Simulation summary

## Co3Ta (#194)
EAM (force field) results
average volume per atom: 12.2 Å³ per atom
observed: Co3Ta (Pm-3m): volume = 12.36 Å³/atom (diffraction)